Calculated properties

alpha-Sr2VO4
functional: r2SCAN meta-GGA
V/N: 13.1 Å^3/atom
measured: volume = 13.22 Å³/atom (diffraction)